First-principles data

HfAu (P4/nmm) / revPBE+D3 / volume 19 Å³ per atom
CsCdAuS₂ (Cmme) / vdW-DF-cx / volume 27 Å³ per atom; vs expt.: volume 27.93 Å³/atom (diffraction)
AgPd(IO₃)₃ (P1̄), using the r²SCAN-relaxed structure / G0W0@HSE06 / calculated least direct gap 4.27 eV
K3Ta2AsSe11 (Cc) / vdW-DF-cx / volume 27 Å³ per atom; vs expt.: volume 27.78 Å³/atom (diffraction)
Pb₂Nb₂O₃(SeO₃)₄ (C2/c), using the r²SCAN-relaxed structure / G0W0@r²SCAN / calculated band gap 4.6 eV; vs expt.: Pb2Nb2O3(SeO3)4 (monoclinic): band gap 3.15 eV
chalcopyrite CuAlS₂ / HSE06+D3 / lattice constant a 5.263 Å / lattice constant c 10.363 Å; vs expt.: a = 5.32, c = 10.43 Å (chalcopyrite, 298 K)
γ′-Ni3Al (Pm-3m) / HSE06+D3 / volume 11 Å³ per atom
ZnIn2Te4 (I-4), on the r2SCAN+rVV10 structure / G0W0@r²SCAN, plus r²SCAN's shift by spin-orbit coupling / calculated band gap 1.7 eV; vs expt.: band gap 1.4 eV (roughly, a direct gap, at an unstated temperature, by optical absorption)
rutile-type OsO₂ / hybrid DFT (HSE06) (remark: in its own antiferromagnetic order) / magnetic moment 0.0 μB per atom
β-FeB / r²SCAN+D4 / elastic constant C33 474 GPa / elastic constant C44 197 GPa / elastic constant C66 202 GPa
Zn₃P₂S₈ (P4̄n2) / r²SCAN+rVV10 / volume 21 Å³ per atom; vs expt.: volume 21.31 Å³/atom (diffraction)
Ba4Ru3O10 (Cmce) / vdW-DF3-opt2 / bulk modulus 110 GPa; vs expt.: bulk modulus 113.3 GPa (X-ray diffraction to 5.4 GPa)
KBH4 (P42/nmc) / PET-MAD (a learned potential that was trained on r²SCAN), at its own relaxed structure and not DFT's / formation energy -0.5 eV per atom; vs expt.: KBH4 (Fm-3m): formation enthalpy -54.7 kcal/mol (298 K, solution calorimetry)
rock-salt LaP (Fm-3m) / BEEF-vdW / volume 28 Å³ per atom; vs expt.: volume 27.18 Å³/atom (diffraction)
LaAu2Ge2 (I4/mmm) / r²SCAN+D4 / volume 21 Å³ per atom
Ti₂SnC MAX phase (P6₃/mmc) / vdW-DF2 / volume 16 Å³ per atom
LiN₃ (C2/m) / MS2 / isotropic shear modulus 13.9 GPa / isotropic Young's modulus 36.5 GPa / isotropic Poisson's ratio 0.316 / elastic constant C11 63.1 GPa / elastic constant C12 16.6 GPa / elastic constant C13 6.4 GPa
K₃Ta₂AsS₁₁ (Cc) / AM05 / calculated least direct gap 1.91 eV; vs expt.: optical gap 2.21 eV (powder, electronic absorption spectroscopy)
antiferroelectric KCN / r²SCANh / calculated band gap 6.6 eV
euclase (BeAlSiO₄(OH)) / vdW-DF-cx / lattice constant a 4.650 Å / lattice constant b 14.366 Å / lattice constant c 4.804 Å / cell angle β 100.20 degrees; vs expt.: c = 4.633 Å (euclase, monoclinic, single crystal, 300 K, P21/a setting, single-crystal XRD, on the paper's own axes)
PbCu2O2 (C2/c) / LAK / calculated least direct gap 1.10 eV; vs expt.: band gap 1.7 eV (powder, optical measurement)
rock salt NaI / r²SCAN-L / volume 33 Å³ per atom; vs expt.: volume 33.90 Å³/atom (diffraction)
Mn₁₅Si₂₆ (I4̄2d) / r²SCAN+D3 / volume 11 Å³ per atom; vs expt.: volume 12.18 Å³/atom (diffraction)
C14 GdRu₂ / vdW-DF2 / formation energy -0.3 eV per atom; vs expt.: formation enthalpy -65.1 kJ/mol (powder, direct synthesis calorimetry)